Computed values

Calculations on the (11-20) surface plane of wurtzite gallium phosphide (space group No. 186) (7.7 Å thick film) with HSE06@PBE yield an electron affinity of 3.54 eV. As measured, GaP (F-43m) has an electron affinity of 4 eV (300 K).

With vdW-DF-C09, we obtain for the (11-20) surface plane of delta-tungsten mononitride (7.1 Å thick film) a work function of 4.39 eV. Experimentally, WN (phase not stated) has a work function of 5 eV (capacitor top electrode material).

With PBEsol, we obtain for the (101) surface plane of BaCr$_{2}$As$_{2}$ (space group No. 139) (7.6 Å thick film) (remark: not the ground state) a density of states within about 0.2 eV of the Fermi level of 0.675 states/eV per atom, a spin polarisation near the Fermi level of -10.75 % and a largest spin moment on one atom of 2.970 μB.

With LDA, we obtain for the (110) surface plane of sodium carbide (space group No. 142) (11.9 Å thick film) an ionization potential of 5.13 eV.

Calculations on the (11-20) surface plane of MgAl$_{2}$N$_{2}$ (space group No. 166) (6.1 Å thick film) with HSE06 yield a theoretical band gap of 1.53 eV.

Calculations on the (100) surface plane of matlockite-type SrFBr (space group No. 129) (10.5 Å thick film) with PBEsol yield a mean distance to the nearest neighbour of 2.649 Å, a distance between the film's outermost nuclei of 8.607 Å and a shortest distance between two atoms of 2.374 Å.

With r2SCAN, we obtain for N-site C (CN) (site 4 of 4) in HfZr$_{2}$N$_{3}$ (space group No. 164) (1-in-18 replacement) (remark: doubtful: it includes the strain energy of another functional's geometry) a substitution energy of 2.10 eV.

With PW91, we obtain for the (110) surface of InLiO (space group P4/mmm) (10.7 Å film) a work function of 4.09 eV.

With LDA, we obtain for the (111) surface of SrH2 (space group Fm-3m) (10.2 Å film) a theoretical smallest direct gap of 2.642 eV.

With r2SCAN+SOC, we obtain for the (11-20) surface of AgCuAl2 (space group P-6m2) (8.5 Å film) (remark: doubtful: it includes the strain energy of another functional's geometry) a surface energy of 1.05 J/m².

Calculations on In7Te10 (space group R32) with PBEsol yield a lattice constant a of 14.86 Å and a lattice constant c of 18.88 Å. Measurements on it find a = 14.873, c = 18.91 Å (diffraction).

Calculations on Na$_{2}$TaNbO$_{6}$ (space group No. 146) with PBE yield a mean electron effective mass of 0.63 electron masses.

Calculations on the (100) surface of HfO2 (space group P42/nmc) (7.1 Å film) with PBEsol yield an electron affinity of 2.11 eV. As measured, HfO2 (phase not stated) has an electron affinity of 2.7 eV.

With MACE-MPA-0+D3(BJ) (machine-learned potential), we obtain for HfSn$_{2}$Se$_{6}$ (space group No. 12) (remark: without LO-TO splitting) a highest zone-center phonon frequency of 206 cm⁻¹.

Calculations on Sb substituting for Zn (next to 1 Se and 3 Te) in Zn2SeTe (space group R3m) (1 in 14) with RPBE+U yield a net spin moment of the cell of 0.926 μB and a largest spin moment on one atom of 0.195 μB.

Calculations on the (100) surface plane of FeTeS (space group No. 31) (7.2 Å thick film) with revTPSS (remark: doubtful) yield an electron affinity of 4.73 eV.

Calculations on the (11-20) surface of TaVN2 (space group P-6m2) (4.3 Å film) with PBE yield a density of states within about 0.2 eV of the Fermi level of 1.029 states/eV per atom.

With LDA, we obtain for neutral Ti on the Zr site (TiZr) in ordered Zr$_{0.5}$Ti$_{0.5}$N (space group No. 166) (28-atom simulation cell) a density of states within about 0.4 eV of the Fermi level of 0.404 states/eV per atom.

With PBEsol, we obtain for L10 NiFe a formation energy of -0.05 eV per atom.

Calculations on a neutral vacant Te site (VTe) in Ce$_{2}$S$_{2}$Te (space group No. 164) (30-atom supercell, referenced to the pure elements) with PBE yield a formation energy of 3.17 eV.

Calculations on the (11-20) surface of Zn2SSe (space group R3m) (7.8 Å film) with PBE (remark: doubtful: it includes the strain energy of another functional's geometry) yield a surface energy of 0.32 J/m².

Calculations on a nanosheet of P-gold(I) bromide (1L) with PBE+D3(BJ) yield a cleavage energy of 0.30 J/m².

Calculations on the (110) surface of Heusler LuCu2In (space group Fm-3m) (4.6 Å film) with PBE yield a work function of 3.71 eV.

With vdW-DF2, we obtain for the (100) surface plane of LaCo$_{2}$B$_{2}$ (space group No. 139) (3.6 Å thick film) a work function of 3.46 eV.